* HfZr2N in No. 20: r2SCAN+rVV10 formation enthalpy -1.1 eV per atom
* Sr2BeO3 in No. 15: r2SCAN+rVV10 formation enthalpy -2.9 eV per atom
* ordered Cd0.8Zn0.2S in No. 82: HSE formation enthalpy -0.8 eV per atom
* La2Sn2O7 in Fd-3m: r²SCAN formation enthalpy -2.8 eV per atom [observed: formation enthalpy -3091 kJ/mol, or -2.912 eV/atom (drop solution calorimetry with the oxides' enthalpies)]
* IrTe2 in No. 12: r²SCAN formation enthalpy -0.3 eV per atom
* LiRhIn2 in Fm-3m: r²SCAN formation enthalpy -0.5 eV per atom
* double perovskite La2FeCrO6 in No. 14: r2SCAN+U formation enthalpy -3.0 eV per atom
* NdIrBr in No. 166: rev-vdW-DF2 formation enthalpy -1.3 eV per atom
* Ca3NF3 in No. 221: HSE formation enthalpy -2.9 eV per atom
* MoCd8Zn7Si16P32 in No. 82: r²SCAN formation enthalpy -0.3 eV per atom
* InAl2As3 in No. 9: r²SCAN formation enthalpy -0.5 eV per atom
* K6PdGe2 in No. 166: r²SCAN formation enthalpy -0.1 eV per atom
* RhZr7O16 in P1: r²SCAN formation enthalpy -3.3 eV per atom
* Zr2CoP in P21/m: r²SCAN formation enthalpy -1.0 eV per atom
* MgGa2SnAs4 in No. 82: r2SCAN+rVV10 formation enthalpy -0.4 eV per atom
* Sc2Pt3Si5 in Ibam: r²SCAN formation enthalpy -0.9 eV per atom
* Ga2Te5 in No. 87: HSE formation enthalpy -0.3 eV per atom
* TiAu4 in I4/m: r²SCAN formation enthalpy -0.3 eV per atom
* Cu2ScO4 in C2/c: r²SCAN formation enthalpy -1.8 eV per atom
* LiSi2N3 in No. 36: HSE formation enthalpy -1.2 eV per atom
* Sc2NbNi9 in No. 123: r²SCAN formation enthalpy -0.4 eV per atom
* GaSn16(BF4)7F28 in Cm: r2SCAN+rVV10 formation enthalpy -2.7 eV per atom
* Mn6Fe7 in No. 160, no spin: r²SCAN formation enthalpy 0.7 eV per atom
* HfV2O6 in No. 12: r2SCAN+U formation enthalpy -2.9 eV per atom